rhombohedral InSc2AlO6 (No. 146); DFT-HSE06; theoretical band gap Eg: 5.27 eV
tetragonal HfO2, (100) facet, 3.6-Å-thick slab; DFT-r2SCAN; theoretical band gap Eg: 4.41 eV; vs measured: bulk HfO2 (phase not stated): band gap 5.5 eV (approximate)
monoclinic InGa3O6 (No. 8); DFT-PBE; theoretical band gap Eg: 1.63 eV; vs measured: In0.5Ga1.5O3 (alloy, monoclinic beta-Ga2O3 type (dominant), C2/m): band gap 4.55 eV (film)
rhombohedral InAlNSb (No. 160), (11-20) facet, 3.9-Å-thick slab; PBE+D3(BJ); theoretical band gap Eg: 1.47 eV
rhombohedral La2AlGaO6 (No. 148); DFT-HSE06; theoretical band gap Eg: 5.97 eV
B3 AlAs, (110) facet, 6.1-Å-thick slab; PBE0@PBE; theoretical band gap Eg: 1.58 eV; vs measured: bulk AlAs (zinc blende, F-43m): band gap 2.1 eV (photoresponse of surface barrier contact)
rutile GeO2 (No. 136), (100) facet, 13.3-Å-thick slab; HSE06@PBE; theoretical band gap Eg: 3.75 eV; vs measured: bulk GeO2 (rutile, P42/mnm): optical gap 5.35 eV (direct-allowed transition)
monoclinic BaGa2As2 (No. 14), (010) facet, 20.2-Å-thick slab; optB88-vdW; theoretical band gap Eg: 0.67 eV
trigonal CaCd2P2 (No. 164), (11-20) facet, 4.3-Å-thick slab; PBE0@PBE; theoretical band gap Eg: 2.43 eV; vs measured: bulk CaCd2P2 (P-3m1): band gap 1.58 eV (powder, photoluminescence)
tetragonal LaCuOSe (No. 129), (100) facet, 6.0-Å-thick slab; DFT-HSE06; theoretical band gap Eg: 1.85 eV; vs measured: bulk LaCuOSe (tetragonal, P4/nmm): band gap 2.82 eV (direct)
monoclinic HfZrS4 (No. 10), two-dimensional crystal, 2-layer-thick film; PBE+D3(BJ); theoretical band gap Eg: 1.02 eV
TiTaNbAl9 (Cm); r2SCAN+rVV10; theoretical band gap Eg: 0.00 eV
monoclinic SnGeBiSb3Te8 (No. 8); HSE06@PBE (remark: doubtful: the step to a band edge, which was taken from another method's bands, may not hold here); theoretical band gap Eg: 0.25 eV
LiGaSe2 (I-42d), (110) surface, 10.4 Å film; HSE06@PBE; theoretical band gap Eg: 3.32 eV; vs measured: bulk LiGaSe2 (I-42d): band gap 3.4 eV (powder, optical band gap)
monoclinic HfSSe (No. 12); PBE+D3(BJ); theoretical band gap Eg: 0.40 eV
monoclinic Bi2S3 (No. 12); GW (G0W0 from PBE); theoretical band gap Eg: 1.15 eV; vs measured: Bi2S3 (Pnma): band gap 1.3 eV (direct)
tetragonal GeSiO4 (No. 113); HSE06@PBE; theoretical band gap Eg: 4.55 eV
monoclinic SiGeCO6 (No. 3); HSE06@PBE; theoretical band gap Eg: 6.40 eV
cubic AlN (No. 225), (001) facet, 6.1-Å-thick slab; DFT-HSE06; theoretical band gap Eg: 4.24 eV; vs measured: bulk AlN (P63mc): band gap 6.28 eV
orthorhombic IrGe (No. 62); WC; theoretical band gap Eg: 0.00 eV; vs measured: band gap 0 eV (a metal, no gap)
CoSi (Pnma); PBE+rVV10L; theoretical band gap Eg: 0.00 eV
orthorhombic CsI3 (No. 62), (010) facet, 13.6-Å-thick slab; SCAN; theoretical band gap Eg: 2.11 eV; vs measured: bulk CsI3 (Pnma): band gap 1.79 eV (single crystal)
Au2AgSn (Cmcm), (001) surface, 12.3 Å film; DFT-PBEsol; theoretical band gap Eg: 0.00 eV
HfPtS2Te2, two-dimensional crystal; HSEsol; theoretical band gap Eg: 0.44 eV
orthorhombic HfTiSi4 (No. 38), (010) facet, 7.2-Å-thick slab; optB88-vdW; theoretical band gap Eg: 0.00 eV
trigonal InGaS2 (No. 164), two-dimensional crystal, 2-layer-thick film; HSE06@PBE; theoretical band gap Eg: 2.32 eV
orthorhombic Ti2MoN3 (No. 71); DFT (LDA); theoretical band gap Eg: 0.00 eV
tetragonal YSiGeTaO8 (No. 82); HSE06@PBE; theoretical band gap Eg: 5.42 eV
hexagonal Ti2SiGe (No. 187), (11-20) facet, 7.0-Å-thick slab; SCAN; theoretical band gap Eg: 0.00 eV
hexagonal NaSnN (No. 186), (11-20) facet, 6.6-Å-thick slab; HSE06@PBE; theoretical band gap Eg: 1.37 eV
tetragonal Au (No. 139), (001) facet, 5.7-Å-thick slab; WC+SOC; theoretical band gap Eg: 0.00 eV; vs measured: bulk Au (phase not stated): band gap 0 eV (a metal, no gap)
monoclinic HfZrTi2O8 (No. 3); mBJ; theoretical band gap Eg: 3.78 eV